Simulation summary

MGGAC run on Sr2IrInO6 in C2/m finished: density of states within about 0.2 eV of the Fermi energy = 0.199 states/eV per atom, spin polarisation in the vicinity of the Fermi level = -99.16 %, largest local spin magnetic moment μ_spin = 1.205 Bohr magnetons
revTPSS run on ordered Sc0.25Al0.75N in Amm2, C2 atomic arrangement finished: calculated energy band gap = 2.79 eV
r²SCAN run on GaAl4PAs4 in R3m finished: CBM effective mass = 0.34 mₑ
r²SCAN run on Mn2IrRh2PtAl2 in P-4m2 finished: S-wave velocity of the polycrystalline material = 3.058 km s⁻¹, Debye temperature from elastic constants = 422.7 K
HSE06 run on Ti2FeCu in P4/mmm finished: density of states within about 0.2 eV of the Fermi energy = 0.646 states/eV per atom, Fermi velocity averaged over the Fermi surface = 3.000 10⁵ m/s, Hill-averaged shear modulus GH = 78.97 GPa, Hill-averaged Young's modulus = 205.4 GPa, elastic stiffness constant C11 = 293.0 GPa, elastic stiffness constant C12 = 93.16 GPa
HSE06 run on PtSbSe in P213 finished: calculated energy band gap = 0.00 eV
PBEsol run on YRu4Si6 in I-42m, -3% uniaxial strain along [110] finished: cell volume per atom = 15.7 A^3/atom
N12 run on VO in P63mc finished: calculated energy band gap = 0.00 eV
PBEsol run on BaCu2P2 in P4/nmm, +3% biaxial strain in the (001) plane, other dimensions held (remark: doubtful) finished: strain-induced change in total energy = 18.33 meV/atom
r²SCAN run on hexagonal beta-CuCNS, ε_[11-20] = -1.5%, uniaxial finished: cell volume per atom = 16.8 A^3/atom [expt.: unstrained CuCNS (Pbca): volume = 16.53 Å³/atom (diffraction)]
EAM (force field) run on CoNi4Ag3 in P4mm, (100) in-plane biaxial strain of -1.5% finished: cell volume per atom = 13.5 A^3/atom
PBEsol+DMFT run on H6VO3F3 in R3m finished: largest long-lived d-shell local moment in the paramagnetic state = 1.979 Bohr magnetons, largest instantaneous d-shell moment m_inst = 2.126 Bohr magnetons
PBEsol run on Sc2O3 in Pbca, (100) in-plane biaxial strain of +2.4% (remark: doubtful) finished: hole conductivity effective mass (directional harmonic mean) = 1.378 mₑ
LDA run on CoW in Pm-3m, with the lattice vectors of CoFe finished: net magnetization = 0.00 μ_B/atom
PBEsol run on Ti4TaC5 in I4/m (remark: without LO-TO splitting) finished: highest Γ-point phonon frequency = 706 1/cm
MS2 run on TiMo3As8 in Pm (remark: doubtful: it includes the strain energy of another functional's geometry) finished: formation energy = -0.28 eV atom⁻¹
HSE06 run on Ag8Zr in I4/mmm finished: cell volume per atom = 18.2 A^3/atom
r²SCAN run on CdS in P3m1 finished: formation energy = -0.80 eV atom⁻¹ [expt.: CdS (hexagonal, P63mc): formation enthalpy = -161.9 kJ/mol]
PBEsol+SOC run on RbCo2Se2 in I4/mmm finished: density of states within about 0.2 eV of the Fermi energy = 0.819 states/eV per atom, largest local spin magnetic moment μ_spin = 0.779 Bohr magnetons, maximum absolute local orbital moment = 0.018 Bohr magnetons [expt.: ordered moment = 0.59 μB (single crystal, for Co, SQUID-VSM magnetisation)]
PBEsol run on SrSi4O9 in C2 finished: static dielectric constant = 9.4
HSE06 run on L12 TiPd3 in Pm-3m, +1.2% biaxial strain in the (111) plane finished: calculated energy band gap = 0.00 eV
PBEsol run on NbSi6C3Ge4 in R3m finished: density of states within about 0.4 eV of the Fermi energy = 0.283 states/eV per atom
rigid-ion Morse (force field) run on ilmenite-type ZnGeO3 in R-3, +0.75% shear deformation between [0001] and [1-100] finished: strain-induced change in total energy = 0.097 meV/atom, shear stress = 0.420 GPa
HSE06+D3(BJ) run on C14H10N4O4 in P-1 finished: cell volume per atom = 10.5 A^3/atom [expt.: volume = 10.53 Å³/atom (298 K, diffraction)]